We ran PET-MAD-S 1.6 (machine-learned potential) on β-MoGe₂ (-3.6% strain applied along the [100] axis) and found that its volume is 14.7 Å^3/atom. Measurements on unstrained MoGe2 (Pnma) find a volume of 15.65 Å³/atom (diffraction).